CaZn(SO4)2 in P-3 / r²SCAN / electron mass (in the ab plane): 0.54 m_e / electron mass (along c): 0.55 m_e
Heusler Co<sub>2</sub>FeSi / r²SCAN / net magnetic moment: 1.5 μB per atom [experiment: saturation moment per atom = 1.48 μB (1.8 K, SQUID magnetometry)]
BaLa4In5 in P4/mmm / r²SCAN / nearest neighbours (La–In): 3.38 Å / nearest neighbours (Ba–In): 3.70 Å
AuIr2Y6Te3 in C2/m / r2SCAN+rVV10 / reflectance (450 nm): 35 % / reflectance (550 nm): 30 % / reflectance (633 nm): 27 % / reflectance (650 nm): 30 %
Cs<sub>2</sub>KAg<sub>2</sub>Br<sub>7</sub> in I4/mmm / r2SCAN+rVV10 / interband ε2 (3 eV): 0.11 / interband ε2 (5 eV): 0.69
Ba<sub>2</sub>Au<sub>3</sub>In<sub>4</sub>Sn in P-4m2 / r²SCAN / nearest neighbours (Au–In): 2.74 Å / nearest neighbours (In–Sn): 2.91 Å / nearest neighbours (Ba–In): 3.65 Å
Zr<sub>8</sub>Ge<sub>2</sub>C<sub>3</sub>N<sub>3</sub> in P-3m1 / r²SCAN / plasma frequency: 3.59 eV / rms Fermi velocity: 4.75 ×10⁵ m/s / resistivity times mean free path: 20.2 ×10⁻¹⁶ Ω m² / lowest plasma frequency: 2.66 eV / highest plasma frequency: 3.97 eV / resistivity times mean free path along best axis: 17.2 ×10⁻¹⁶ Ω m²
YCuGa<sub>3</sub> in I-4m2 / r²SCAN / volume: 18 Å³ per atom